DFT results

Within DFT-PBE, rock salt ZrN is found to have a cell length a of 4.595 Å. As measured, ZrN (Fm-3m) has a = 4.577 Å (fcc). Within HSEsol, CdI2-type CoBr2 is found to have a cell length a of 3.712 Å and a lattice parameter c of 6.410 Å. Experimentally, it has a = 3.728 Å (CdI2 type). BiSbTeSe2 (R3m) was studied in r2SCAN+D3, where its cell length a equals 4.171 Å and its lattice parameter c equals 29.808 Å. Experimentally, it has a = 4.16, c = 29.41 Å (powder XRD of crushed crystals). Nb was studied in HSEsol, where its cell length a equals 3.272 Å. Experimentally, Nb (Im-3m) has a = 3.301 Å (bcc, 298 K). CaSiN2 (Pbca) was studied in optB88-vdW, where its cell length a equals 5.131 Å, its lattice constant b equals 10.213 Å and its lattice parameter c equals 14.859 Å. As measured, it has a = 5.123, b = 10.207, c = 14.823 Å (150 K, X-ray diffraction, on the paper's own axes). Within DFT-PBE, CoZr2 (I4/mcm) is found to have a cell length a of 6.330 Å and a lattice parameter c of 5.521 Å. When CoZr2 (I4/mcm) is measured, a = 6.366, c = 5.477 Å (tetragonal, X-ray diffraction). Within r2SCANh, VCl3 (R-3) is found to have a cell length a of 6.117 Å and a lattice parameter c of 18.173 Å. As measured, VCl3 (R-3) has a = 6.012 Å (BiI3 type). Within revTPSS, B2 RuZr (Pm-3m) is found to have a cell length a of 3.242 Å. As measured, RuZr (Pm-3m) has a = 3.253 Å (diffraction). Within r2SCAN+D4, δ-AlO2H (Pmn21) is found to have a cell length a of 2.826 Å, a lattice constant b of 4.212 Å and a lattice parameter c of 4.700 Å. Experimentally, it has a = 2.832, b = 4.224, c = 4.713 Å (diffraction, on the paper's own axes). monoclinic GaTlSe2 was studied in r2SCAN+D3 (remark: D3 may have made this false), where its cell length a equals 10.814 Å, its lattice constant b equals 10.804 Å, its lattice parameter c equals 15.862 Å and its ∠(a, c) equals 100.42 degrees. In experiments on it, a = 10.772, b = 10.771, c = 15.636 Å (monoclinic layered, literature crystal structure, on the paper's own axes). Within r2SCAN0, CsSCN (Pnma) is found to have a cell length a of 8.046 Å, a lattice constant b of 6.307 Å and a lattice parameter c of 8.380 Å. Experimentally, it has a = 7.978, b = 6.332, c = 8.332 Å (diffraction, on the paper's own axes). Within r2SCANh, SbF3 (Ama2) is found to have a cell length a of 7.203 Å, a lattice constant b of 7.435 Å and a lattice parameter c of 4.899 Å. Experiment gives it a = 7.26, b = 7.46, c = 4.95 Å (diffraction, on the paper's own axes). Within r2SCAN0, orthorhombic Mo2C is found to have a cell length a of 4.681 Å, a lattice constant b of 5.995 Å and a lattice parameter c of 5.182 Å. When it is measured, a = 4.731 Å (powder XRD, on the paper's own axes). eta-Sn4Au (Ccce) was studied in rev-vdW-DF2, where its cell length a equals 6.616 Å, its lattice constant b equals 11.847 Å and its lattice parameter c equals 6.591 Å. As measured, it has a = 6.516 Å (298 K, Bond X-ray diffractometry, on the paper's own axes). Within BEEF-vdW, CaIrO3 (Cmcm) is found to have a cell length a of 3.212 Å, a lattice constant b of 9.939 Å and a lattice parameter c of 7.376 Å. Measurements on it find a = 3.135, b = 9.876, c = 7.295 Å (2 K, diffraction, on the paper's own axes). Within RPBE, phase II CsNO3 is found to have a cell length a of 11.883 Å and a lattice parameter c of 8.144 Å. In the lab, it shows a = 10.95, c = 7.716 Å (II (trigonal), 298 K).